Computed values

Ge$_{2}$SbBiS$_{5}$ (P3m1, trigonal) was studied in rev-vdW-DF2, where its length of lattice vector a equals 3.913 Å, its lattice parameter c equals 15.57 Å, its volumetric mass density equals 5.118 g/cm3, its average distance from each atom to its closest neighbor equals 2.712 Å and its mean interlayer distance equals 15.57 Å.
Within GGA-PBEsol, Na$_{3}$AlGeSe (Ima2, orthorhombic) is found to have a length of lattice vector a of 6.122 Å, a b lattice parameter of 13.76 Å, a lattice parameter c of 7.051 Å, a volumetric mass density of 2.768 g/cm3, an average distance from each atom to its closest neighbor of 2.746 Å and a shortest interatomic contact of 2.502 Å.
Within rev-vdW-DF2, WMoSTe$_{3}$ (Pmc2$_{1}$, orthorhombic) is found to have a length of lattice vector a of 3.437 Å, a b lattice parameter of 5.943 Å, a lattice parameter c of 13.97 Å, a volumetric mass density of 8.083 g/cm3, an average distance from each atom to its closest neighbor of 2.575 Å and a mean interlayer distance of 6.987 Å.
Within r2SCAN meta-GGA, LaPt$_{3}$Si (Pm, monoclinic) is found to have a length of lattice vector a of 4.135 Å, a b lattice parameter of 4.135 Å and a lattice parameter c of 5.476 Å.
ZnSnAsP (Cc, monoclinic) was studied in r2SCAN meta-GGA, where its length of lattice vector a equals 8.141 Å, its b lattice parameter equals 8.143 Å, its lattice parameter c equals 7.058 Å, its volumetric mass density equals 5.038 g/cm3, its average distance from each atom to its closest neighbor equals 2.437 Å and its interaxial angle β in the conventional cell equals 125.2 °.
Within DFT-LDA, SnGeO4 (Cmmm) is found to have a length of lattice vector a of 6.395 Å, a b lattice parameter of 6.503 Å, a lattice parameter c of 3.042 Å, a volumetric mass density of 6.703 g/cm3, an average distance from each atom to its closest neighbor of 1.913 Å and an average bond length from Ge to its 6 closest atoms of 1.909 Å.
Within DFT-LDA, matlockite PbFCl (P4/nmm) is found to have a length of lattice vector a of 4.015 Å, a lattice parameter c of 7.066 Å, a volumetric mass density of 7.629 g/cm3, an average distance from each atom to its closest neighbor of 2.666 Å and a shortest interatomic contact of 2.489 Å. In experiments on PbFCl (P4/nmm), a = 4.106, c = 7.23 Å (matlockite) and the density is 7.111 g/cm³ (matlockite, calculated from cell, X-ray).
A substitutional O impurity at the B site in V$_{5}$B$_{2}$Si (Fmmm, orthorhombic) (site fraction 1/8) was studied in r2SCAN meta-GGA, where its length of lattice vector a equals 8.201 Å, its b lattice parameter equals 8.097 Å, its lattice parameter c equals 10.62 Å, its mean dopant–nearest-neighbour distance equals 2.112 Å and its atomic volume change ΔΩ/Ω$_{0}$ equals -0.620 %.
A substitutional P impurity at the Te site (next to 3 In) in InGaSeTe (P3m1, trigonal) (P doping level: 12.5%) was studied in PBE+D3(BJ), where its length of lattice vector a equals 4.024 Å, its lattice parameter c equals 16.66 Å, its average distance from the dopant site to its 3 nearest neighbors equals 2.518 Å and its atomic volume change ΔΩ/Ω$_{0}$ equals -1.791 %.
Within GGA-PBE, Ba2ZrSnO6 (P4/mmm) is found to have a length of lattice vector a of 5.939 Å and a lattice parameter c of 4.231 Å.
NbZrTiN$_{3}$ (Fmm2, orthorhombic) was studied in GGA-PBEsol, where its length of lattice vector a equals 4.403 Å, its b lattice parameter equals 4.395 Å, its lattice parameter c equals 13.17 Å, its volumetric mass density equals 7.142 g/cm3, its average distance from each atom to its closest neighbor equals 2.131 Å and its average bond length from Nb to its 6 closest atoms equals 2.205 Å.
Within GGA-PBE, a substitutional Sb impurity at the Te site (site 5 of 5) in CdHg$_{6}$Se$_{2}$Te$_{5}$ (R3m, rhombohedral) (Sb doping level: 6.67%) is found to have a length of lattice vector a of 4.620 Å, a lattice parameter c of 79.38 Å, an average distance from the dopant site to its 4 nearest neighbors of 2.766 Å and an atomic volume change ΔΩ/Ω$_{0}$ of -0.330 %.
Hg substituting for Ag in AgAlTe2 (I-42d) (25% Hg) was studied in r2SCAN meta-GGA, where its length of lattice vector a equals 6.498 Å, its lattice parameter c equals 11.98 Å, its average distance from the dopant site to its 4 nearest neighbors equals 2.980 Å and its atomic volume change ΔΩ/Ω$_{0}$ equals 3.095 %.
Within GGA-PBEsol, Ba$_{2}$HF$_{3}$ (R3m, rhombohedral) is found to have a length of lattice vector a of 4.368 Å, a lattice parameter c of 21.38 Å, a volumetric mass density of 4.691 g/cm3, an average distance from each atom to its closest neighbor of 2.670 Å and a shortest interatomic contact of 2.667 Å.
kesterite Ag2ZnGeS4 was studied in GGA-PBEsol, where its length of lattice vector a equals 5.640 Å and its lattice parameter c equals 10.49 Å.
Within GGA-PBE, a substitutional Si impurity at the Ga site in GaP (gallium(III) phosphide) (site fraction 1/16) is found to have a length of lattice vector a of 5.496 Å, an average distance from the dopant site to its 4 nearest neighbors of 2.300 Å and an atomic volume change ΔΩ/Ω$_{0}$ of -0.394 %.
GaAl3P2As2 (P1) was studied in GGA-PBEsol, where its length of lattice vector a equals 3.938 Å, its b lattice parameter equals 6.817 Å and its lattice parameter c equals 6.821 Å.
Within r2SCAN meta-GGA, a substitutional F impurity at the C site in Zr$_{3}$CN (R3c, rhombohedral) (site fraction 1/6) is found to have a length of lattice vector a of 5.707 Å, a lattice parameter c of 15.94 Å, an average distance from the dopant site to its 6 nearest neighbors of 2.400 Å and an atomic volume change ΔΩ/Ω$_{0}$ of 0.196 %.
fcc calcium was studied in GGA-PBE, where its length of lattice vector a equals 5.528 Å, its volumetric mass density equals 1.576 g/cm3, its average distance from each atom to its closest neighbor equals 3.909 Å and its average bond length from Ca to its 12 closest atoms equals 3.909 Å. When it is measured, a = 5.582 Å (293 K) and the density is 1.53 g/cm³ (298 K, from structural data).
Within rev-vdW-DF2, CdSnBr$_{4}$ (C2/m, monoclinic) is found to have a length of lattice vector a of 12.77 Å, a b lattice parameter of 4.129 Å, a lattice parameter c of 7.321 Å, a volumetric mass density of 4.835 g/cm3, an average distance from each atom to its closest neighbor of 2.848 Å and an interaxial angle β in the conventional cell of 101.3 °.
CdZnSSe (P3m1, trigonal) was studied in GGA-PBE, where its length of lattice vector a equals 4.092 Å, its lattice parameter c equals 6.835 Å, its volumetric mass density equals 4.839 g/cm3, its average distance from each atom to its closest neighbor equals 2.487 Å and its shortest interatomic contact equals 2.457 Å.
CuPt-ordered In$_{2}$AsSb (R3m, rhombohedral) was studied in GGA-PBEsol, where its length of lattice vector a equals 4.458 Å, its lattice parameter c equals 21.87 Å, its volumetric mass density equals 5.642 g/cm3, its average distance from each atom to its closest neighbor equals 2.685 Å and its shortest interatomic contact equals 2.635 Å.
Within r2SCAN meta-GGA, Zn substituting for Pt (site 2 of 2) in TaPt3 (Pmmn) (16.7% Zn) is found to have a length of lattice vector a of 4.616 Å, a b lattice parameter of 5.583 Å, a lattice parameter c of 4.813 Å, an average distance from the dopant site to its 12 nearest neighbors of 2.793 Å and an atomic volume change ΔΩ/Ω$_{0}$ of -0.892 %.
Within DFT-LDA, beta-ruthenium tetraphosphide (P$\bar{1}$, triclinic) is found to have a length of lattice vector a of 4.674 Å, a b lattice parameter of 7.093 Å, a lattice parameter c of 7.470 Å, a volumetric mass density of 4.951 g/cm3, an average distance from each atom to its closest neighbor of 2.200 Å and a shortest interatomic contact of 2.152 Å. Experimentally, it has a = 4.713 Å (diffraction, on the paper's own axes) and a density of 4.84 g/cm³ (h (triclinic), 298 K, X-ray density).
dhcp cobalt was studied in GGA-PBEsol, where its length of lattice vector a equals 2.451 Å, its lattice parameter c equals 7.952 Å, its volumetric mass density equals 9.460 g/cm3, its average distance from each atom to its closest neighbor equals 2.440 Å and its shortest interatomic contact equals 2.440 Å. As measured, Co (hcp, P63/mmc) has a density of 8.85 g/cm³ (298 K).
Within GGA-PBEsol, TiSiC$_{2}$ (P6$_{3}$mc, hexagonal) is found to have a length of lattice vector a of 3.222 Å and a lattice parameter c of 10.27 Å.
SnSSe (P3m1, trigonal) was studied in PBE+D3(BJ), where its length of lattice vector a equals 3.747 Å, its lattice parameter c equals 11.83 Å, its volumetric mass density equals 5.307 g/cm3, its average distance from each atom to its closest neighbor equals 2.638 Å and its mean interlayer distance equals 5.913 Å.
Within PBE+D3(BJ), CdHg$_{3}$I$_{3}$Br$_{5}$ (Pmm2, orthorhombic) is found to have a length of lattice vector a of 4.308 Å, a b lattice parameter of 8.508 Å and a lattice parameter c of 11.74 Å.
Within GGA-PBEsol, InGa$_{4}$Sb$_{5}$ (Cm, monoclinic) is found to have a length of lattice vector a of 7.552 Å, a b lattice parameter of 4.411 Å, a lattice parameter c of 18.07 Å, a volumetric mass density of 5.583 g/cm3, an average distance from each atom to its closest neighbor of 2.659 Å and an average bond length from In to its 4 closest atoms of 2.773 Å.
Within PBE+D3(BJ), a substitutional O impurity at the N site in AlBNP (P$\bar{6}$m2, hexagonal) (site fraction 1/12) is found to have a length of lattice vector a of 3.161 Å, a lattice parameter c of 6.386 Å, an average distance from the dopant site to its 3 nearest neighbors of 1.864 Å and an atomic volume change ΔΩ/Ω$_{0}$ of -1.763 %.
A substitutional In impurity at the Zn site (site 2 of 2) in MgZn$_{3}$O$_{4}$ (P$\bar{4}$m2, tetragonal) (site fraction 1/12) was studied in GGA-PBE, where its length of lattice vector a equals 3.305 Å, its lattice parameter c equals 9.261 Å, its average distance from the dopant site to its 4 nearest neighbors equals 2.120 Å and its atomic volume change ΔΩ/Ω$_{0}$ equals 2.571 %.
Within GGA-PBEsol, PdPtGe (Pm, monoclinic) is found to have a length of lattice vector a of 6.598 Å, a b lattice parameter of 3.554 Å, a lattice parameter c of 6.624 Å, a volumetric mass density of 13.80 g/cm3, an average distance from each atom to its closest neighbor of 2.504 Å and an interaxial angle β in the conventional cell of 119.6 °.